{"formula": "orthorhombic ScGe2NbO6", "sg": "Amm2", "xc": "r2SCAN", "density [g/cm³]": 4.627, "mean distance to the nearest neighbour [Å]": 1.909, "lattice constant a [Å]": 7.883, "lattice constant b [Å]": 5.876, "lattice constant c [Å]": 5.874, "mean distance from the Ge site to its 3 nearest neighbours [Å]": 2.009}
{"formula": "tetragonal TaRhIr2", "sg": "P4/mmm", "xc": "PBEsol", "density of states within about 0.2 eV of the Fermi level [states/eV per atom]": 0.395, "mean Fermi velocity [10⁵ m/s]": 6.058, "shear modulus (Hill average) [GPa]": 207.4, "Young's modulus (Hill average) [GPa]": 516.5, "elastic constant C11 [GPa]": 547.8, "elastic constant C12 [GPa]": 220.3}
{"formula": "monoclinic AuGeAs", "sg": "C2", "xc": "HSE06", "volume [Å³/atom]": 22}
{"formula": "tetragonal HfTiZnIn", "sg": "P4mm", "case": "+1.2% (001) biaxial strain", "xc": "LDA", "density of states within about 0.2 eV of the Fermi level [states/eV per atom]": 0.961, "mean Fermi velocity [10⁵ m/s]": 2.470, "energy relative to the unstrained cell [meV/atom]": 2.531, "mean in-plane stress, positive in tension [GPa]": 1.635}
{"formula": "rhombohedral Cu3NbSe3Te", "sg": "R3m", "xc": "OFR2", "volume [Å³/atom]": 23}
{"formula": "hexagonal Sc3Ag2Zn3", "sg": "P-62m", "xc": "LDA", "density of states within about 0.2 eV of the Fermi level [states/eV per atom]": 0.913}
{"formula": "tetragonal Al3P2Sb", "sg": "I-4m2", "case": "uniaxially strained by +1% along [001]", "xc": "PET-MAD-S 1.6+D3(BJ) (machine-learned potential)", "volume [Å³/atom]": 23}
{"formula": "orthorhombic CaO2", "sg": "Cmcm", "xc": "MVS", "calculated smallest direct gap [eV]": 3.480}
{"formula": "schiavinatoite (BNbO4)", "xc": "PBEsol", "elastic constant C33 [GPa]": 618.0, "elastic constant C44 [GPa]": 154.0, "Poisson's ratio (Hill average)": 0.263, "longitudinal speed of sound in a polycrystal [km/s]": 9.562, "transverse speed of sound in a polycrystal [km/s]": 5.424, "elastic Debye temperature [K]": 868.7}
{"formula": "ZnInAsSe", "sg": "R3m", "case": "+0.5% biaxial strain in the (0001) plane", "xc": "PBEsol", "remark": "doubtful: the gap is so narrow that the bands may be crossed or inverted", "calculated band gap [eV]": 0.1}
{"formula": "Cd3Pt4Cu", "sg": "I4/mmm", "xc": "r2SCAN", "formation energy [eV/atom]": -0.3}
{"formula": "rock-salt CrN", "sg": "Fm-3m", "xc": "r2SCAN", "remark": "doubtful", "largest spin moment on one atom [μB]": 2.490, "lab value": "ordered moment = 2.4 μB (for Cr, in the orthorhombic phase below the Néel point, by neutron diffraction)"}